Formula; Symmetry; Method; Result; experimental value
Al5LiS8; I-4m2, No. 119; DFT (r2SCAN); "58.4 nm reflectivity calculated with time-dependent DFT 7 %; 30.4 nm reflectivity calculated with time-dependent DFT 0.18 %; inverse absorption coefficient α⁻¹ at 58.4 nm from time-dependent density functional theory 25.1 nm; inverse absorption coefficient α⁻¹ at 30.4 nm from time-dependent density functional theory 464.6 nm"; -
S5SeTi3(010) surface; Pmn21, No. 31; r2SCAN+rVV10; specific surface energy 0.31 J/m^2; -
ζ-Nb2O5; -; r2SCAN+rVV10; volume per atom 11.9 Å³ per atom; volume 11.91 Å³/atom (diffraction)
Bi2Br2IPTe3; Cm, No. 8; rev-vdW-DF2; net magnetic moment μ 0.00 μB per atom; -